At the PBE+D3(BJ) level, NiIn2Bi2 in I4mm shows a density of states within about 0.2 eV of the Fermi energy of 0.548 states/eV per atom. According to DFT (LDA), NbO2 in P63/mmc has a density of states within about 0.2 eV of the Fermi energy of 0.750 states/eV per atom. According to r²SCAN+rVV10, TiRu3Al6 in Amm2 ((010) plane strained biaxially by +1%) has a density of states within about 0.2 eV of the Fermi energy of 0.349 states/eV per atom. According to DFT-PBEsol, Mo2CoPdSi2 in R-3m has a density of states within about 0.2 eV of the Fermi energy of 0.671 states/eV per atom. At the revTPSS level, L12 Pt3Ga in Pm-3m (+3% uniaxial strain along [001]) shows a density of states within about 0.2 eV of the Fermi energy of 0.656 states/eV per atom, a mean carrier speed at the Fermi energy of 3.511 10⁵ m/s and a uniaxial stress (tension positive) of 6.637 GPa. At the optB86b-vdW level, TaWO4 in P-6m2 ((0001) in-plane biaxial strain of +1.5%, no out-of-plane cell relaxation) shows a density of states within about 0.2 eV of the Fermi energy of 0.493 states/eV per atom. According to DFT (LDA), Zr3TiSi4 in Pm (-3% uniaxial strain along [010], other dimensions held) has a density of states within about 0.2 eV of the Fermi energy of 0.297 states/eV per atom. According to DFT-PBE, Heusler MnPd2Sb in Fm-3m has a density of states within about 0.2 eV of the Fermi energy of 0.417 states/eV per atom, a mean carrier speed at the Fermi energy of 5.598 10⁵ m/s, a spin polarization near the Fermi level of -16.13 % and a maximum local spin moment of 3.884 Bohr magnetons. In experiments on MnPd2Sb (Fm-3m), the ordered moment is 4.4 μB (for Mn, magnetic and neutron diffraction study). At the r²SCAN+rVV10 level, VSnTe4 in P-3m1 shows a density of states within about 0.2 eV of the Fermi energy of 0.589 states/eV per atom, a spin polarization near the Fermi level of 63.35 % and a maximum local spin moment of 1.939 Bohr magnetons. At the DFT-PBEsol level, rock-salt NbC shows a density of states within about 0.2 eV of the Fermi energy of 0.359 states/eV per atom and a mean carrier speed at the Fermi energy of 8.205 10⁵ m/s. According to revPBE, TaW4CN4 in P-6m2 (+3% biaxial strain in the (0001) plane) (remark: doubtful: the k-mesh, or the interpolation on it, may be too coarse) has a density of states within about 0.2 eV of the Fermi energy of 0.419 states/eV per atom. At the DFT-PBE level, MoReS4 in P-6m2 shows a density of states within about 0.2 eV of the Fermi energy of 0.564 states/eV per atom. At the DFT-r2SCAN level, AlSn in P-6m2 (-4.5% axial strain along [0001] at fixed cross-section) shows a density of states within about 0.2 eV of the Fermi energy of 0.336 states/eV per atom and a uniaxial stress (tension positive) of -7.987 GPa. At the DFT-PBEsol level, ZrTiMoC in P-6m2 shows a density of states within about 0.2 eV of the Fermi energy of 0.913 states/eV per atom. At the PBE+rVV10L level, β-Co shows a density of states within about 0.2 eV of the Fermi energy of 1.178 states/eV per atom, a mean carrier speed at the Fermi energy of 3.702 10⁵ m/s, a spin polarization near the Fermi level of -74.28 %, a modulus of rigidity (Hill average) of 105.6 GPa, a Young's modulus E in the Hill approximation of 273.6 GPa and a c11 of 304.4 GPa. As measured, it has a Young's modulus of 199.7 GPa (β (fcc), 298 K) and a C11 of 225 GPa (298 K). As measured, Co (P63/mmc) has a shear modulus of 75 GPa. At the DFT-PBEsol level, In2MgHfSe4 in P-3m1 shows a density of states within about 0.2 eV of the Fermi energy of 0.461 states/eV per atom. At the DFT-r2SCAN level, an ultrathin sheet of TaPtS3Se shows a density of states within about 0.2 eV of the Fermi energy of 0.608 states/eV per atom. At the WC level, cubic Laves phase NaPt2 shows a density of states within about 0.2 eV of the Fermi energy of 0.405 states/eV per atom. According to DFT-PBEsol, TiGeCSi in P3m1 has a density of states within about 0.2 eV of the Fermi energy of 0.139 states/eV per atom. At the r²SCAN+rVV10 level, HfTaSi2 in P4/mmm shows a density of states within about 0.2 eV of the Fermi energy of 0.473 states/eV per atom and a mean carrier speed at the Fermi energy of 5.420 10⁵ m/s. At the DFT-PBE level, Ge2S3Se in P3m1 (at 1 GPa) shows a density of states within about 0.2 eV of the Fermi energy of 0.145 states/eV per atom. According to DFT-PBE, ZrRuSi4 in Amm2 (remark: doubtful) has a density of states within about 0.2 eV of the Fermi energy of 0.148 states/eV per atom. According to optB88-vdW, Ga3AlP2Sb2 in P3m1 has a density of states within about 0.2 eV of the Fermi energy of 0.058 states/eV per atom. At the DFT-PBE level, Au in Im-3m (remark: doubtful) shows a density of states within about 0.2 eV of the Fermi energy of 0.295 states/eV per atom. At the DFT-PBE level, Zn5Sn in R32 (at 5 GPa) shows a density of states within about 0.2 eV of the Fermi energy of 0.268 states/eV per atom. According to RPBE, TiTaRuPt in Pmmm has a density of states within about 0.2 eV of the Fermi energy of 1.028 states/eV per atom and a mean carrier speed at the Fermi energy of 4.071 10⁵ m/s. According to DFT-PBEsol, Mn3Al in I4/mmm ((001) plane strained biaxially by +2%) has a density of states within about 0.2 eV of the Fermi energy of 0.933 states/eV per atom, a mean carrier speed at the Fermi energy of 2.550 10⁵ m/s, a spin polarization near the Fermi level of -53.61 %, a maximum local spin moment of 2.538 Bohr magnetons, an E(ε) − E(0) of 3.161 meV atom⁻¹ and a half-trace of the in-plane stress tensor (compression negative) of 2.199 GPa. According to DFT-PBE, WReO6 in P4/mmm (at 5 GPa) has a density of states within about 0.2 eV of the Fermi energy of 0.164 states/eV per atom. According to MS2, MoIr3 in Pm-3m has a density of states within about 0.2 eV of the Fermi energy of 0.759 states/eV per atom and a mean carrier speed at the Fermi energy of 4.730 10⁵ m/s. At the DFT (LDA) level, Ge2SiC in P3m1 (at 8 GPa) (remark: doubtful) shows a density of states within about 0.2 eV of the Fermi energy of 0.267 states/eV per atom. According to vdW-DF, HfPt2Se6 in P-3m1 (uniaxially strained by -0.5% along [1-100]) has a density of states within about 0.2 eV of the Fermi energy of 0.112 states/eV per atom. According to DFT-PBEsol, Na3Bi2 in C2/c (uniaxially strained by +2.4% along [100]) (remark: doubtful) has a density of states within about 0.2 eV of the Fermi energy of 0.302 states/eV per atom.